Simulation summary

- Mg6SnO8 (space group Fm-3m), -1.5% biaxial strain in the (001) plane: HSE06+BSE refractive index at 589 nm with excitons 1.832
- ordered W0.5Mo0.5PSb (space group Cm): DFT-r2SCAN shortest distance from W to its first shell of neighbours 2.491 Å, longest distance from W to its first shell of neighbours 2.806 Å
- Y2C electride (space group R-3m): DFT-PBEsol density of states within about 0.2 eV of the Fermi level 0.930 states/eV per atom, mean Fermi velocity 2.275 10⁵ m/s
- β-oxygen (O): mBJ largest spin moment on one atom 0.890 μB
- Hf4VCrN4 (space group Cm): DFT-HSE06 computed band gap 0.00 eV
- MoGa (space group I41/amd): DFT-PBEsol volume 15.2 Å³ per atom
- baddeleyite (zirconium oxide): MN15 computed smallest direct gap 7.105 eV; vs measured: smallest direct gap 5.3 eV (monoclinic, electron energy loss spectroscopy)
- L10 NbIr, -2% uniaxial strain along [001]: DFT-r2SCAN lattice constant a 2.880 Å, lattice constant c 3.798 Å, density 15.02 g/cm³, mean distance to the nearest neighbour 2.785 Å, shortest distance from Nb to its first shell of neighbours 2.785 Å, longest distance from Nb to its first shell of neighbours 2.880 Å; vs measured: unstrained NbIr (L1_0, P4/mmm): density 15.2 g/cm³; unstrained NbIr (P4/mmm): a = 2.848, c = 3.863 Å (diffraction)
- TlTaF6 (space group R-3m): AM05 (remark: doubtful: it includes the strain energy of another functional's geometry) formation energy -2.92 eV per atom
- diamond-cubic germanium: DFT-r2SCAN density 5.274 g/cm³, mean distance to the nearest neighbour 2.458 Å, lattice constant a 5.677 Å, mean distance from the Ge site to its 4 nearest neighbours 2.458 Å; vs measured: density 5.32 g/cm³ (α), a = 5.657 Å (diamond)
- Ba2CoCuN (space group P4/mmm): MACE-MPA-0 (machine-learned potential) elastic constant C44 9.62 GPa, Poisson's ratio (Hill average) 0.319, longitudinal speed of sound in a polycrystal 3.517 km/s, transverse speed of sound in a polycrystal 1.815 km/s, elastic Debye temperature 210.0 K
- Li2InNiF8 (space group Cmmm), at 3 GPa: DFT-HSE06 lattice constant a 6.425 Å, lattice constant b 6.453 Å, lattice constant c 6.242 Å, density 4.356 g/cm³, mean distance to the nearest neighbour 1.906 Å, shortest distance from Ni to its first shell of neighbours 1.769 Å